PBEsol predicts that ScInAl₂N₄ (I4̄) has a static permittivity of 10.9.
PBEsol gives IrCuAl (Pmmm) a density of states within about 0.2 eV of the Fermi level of 0.715 states/eV per atom.
LDA gives AlB₃N₄ (P6̄m2) a computed smallest direct gap of 2.302 eV.
PBEsol predicts that MoP (I41md) has a density of states within about 0.2 eV of the Fermi level of 0.593 states/eV per atom, a mean Fermi velocity of 4.082 10⁵ m/s, a shear modulus (Hill average) of 121.0 GPa, a Young's modulus (Hill average) of 310.8 GPa, an elastic constant C11 of 407.1 GPa and an elastic constant C12 of 179.4 GPa.
MACE-MPA-0 (machine-learned potential) gives Pt₂CoNiSi₄ (Pm) (remark: without LO-TO splitting) a top optical phonon of 391 cm-1.
optB88-vdW predicts that ZrNbCN (P4mm) (P4mm ordered phase, 33% dissimilar pairs) has a density of states within about 0.4 eV of the Fermi level of 0.387 states/eV per atom.
In experiments on SnO2 (P42/mnm), the volume is 11.97 Å³/atom (diffraction). PBEsol predicts that rutile SnO2 (P42/mnm) has a volume of 12.1 Å³/atom.
PET-OMAD-S+D3(BJ) (machine-learned potential) predicts that arsenic telluride (As₂Te₃) (C2/m) has a lowest optical phonon at the zone centre (negative if imaginary) of 47.60 cm⁻¹.
PET-MAD-S 1.6+D3(BJ) (machine-learned potential) predicts that Cd₃Hg₂S₃Se₂ (R3m) (-1.5% biaxial strain parallel to (0001)) has an energy relative to the unstrained cell of 3.050 meV/atom and a mean in-plane stress, positive in tension of -1.244 GPa.
LAK gives laffittite (AgHgAsS₃) (-3% biaxial strain parallel to (001)) a hole mass (harmonic mean over directions) of 1.055 m_e.
As measured, NiSi (Pnma) has a Young's modulus of 132 GPa (average for polycrystalline thin film). PET-OMat-S (machine-learned potential) gives B20 NiSi (P213) a shear modulus (Hill average) of 39.69 GPa, a Young's modulus (Hill average) of 110.9 GPa, an elastic constant C11 of 217.9 GPa, an elastic constant C12 of 160.3 GPa and an elastic constant C44 of 49.20 GPa.
Experimentally, Bi2Se3 (Pnma) at ambient pressure has a volume of 28.11 Å³/atom (diffraction). PET-OMAD-S (machine-learned potential) gives bismuth selenide (Bi₂Se₃) (Pnma) (P = 1.5 GPa) a volume of 26.4 Å³/atom.
As measured, unstrained AgNbO3 (Pbcm) has a volume of 12.15 Å³/atom (292 K, diffraction). PBEsol predicts that silver niobate (AgNbO₃) (Cmcm) ([001] axis strained uniaxially by -1%) has a volume of 11.8 Å³/atom.
r2SCAN gives Sr₂TiSnO₆ (P4/mmm) (remark: doubtful: it includes the strain energy of another functional's geometry) an energy of formation of -2.94 eV/atom.
LDA predicts that ZrSiC₂ (P6₃mc) has a volume of 12.8 Å³/atom.
PBE gives ZrWAlC (P-3m1) (P3m1 order with 17% unlike pairs) (remark: doubtful: it includes the strain energy of another functional's geometry) an energy relative to the P-6m2 order of 1.981 meV/atom.
In experiments on Ni2In (P63/mmc) at ambient pressure, the volume is 13.56 Å³/atom (diffraction). r2SCAN gives hexagonal Ni2In (P63/mmc) (at 4 GPa) a volume of 13.3 Å³/atom.
PET-MAD-S 1.6+D3(BJ) (machine-learned potential) predicts that MgZn₄SeTe₄ (Imm2) ([001] axis strained uniaxially by -1.2%) has a volume of 27.6 Å³/atom.
PET-OMAD-S (machine-learned potential) predicts that Ti₂InC MAX phase (-1.5% biaxial strain parallel to (112̄0)) has an energy relative to the unstrained cell of 6.039 meV/atom and a mean in-plane stress, positive in tension of -4.461 GPa.
PET-MAD-S 1.6+D3(BJ) (machine-learned potential) predicts that BaMg₂F₆ (P3̄m1) has a lowest optical phonon at the zone centre (negative if imaginary) of -143.1 cm⁻¹.
PBEsol predicts that InGaNSb (Pmm2) (remark: doubtful: the pseudopotential, basis or grid may have caused an error) has a lowest optical phonon at the zone centre (negative if imaginary) of -50.25 cm⁻¹.
PBEsol predicts that Os₄AlGaO₈ (F4̄3m) (keeping the Fe₄AlGaO₈ lattice) has a mean distance to the nearest neighbour of 1.869 Å and a mean distance from the Os site to its 6 nearest neighbours of 2.083 Å.
In experiments on unstrained WSe2 (P63/mmc), the volume is 20.26 Å³/atom (diffraction). PET-OMat-S+D3(BJ) (machine-learned potential) predicts that 2H-tungsten diselenide (P6₃/mmc) (+1.2% biaxial strain parallel to (0001)) has a volume of 20.3 Å³/atom.
PBE predicts that a 2D sheet of Ge₂SSe (remark: doubtful: it relaxed to a cell whose proportions differ from the given one's by over 8%) has an ionization energy of 5.06 eV.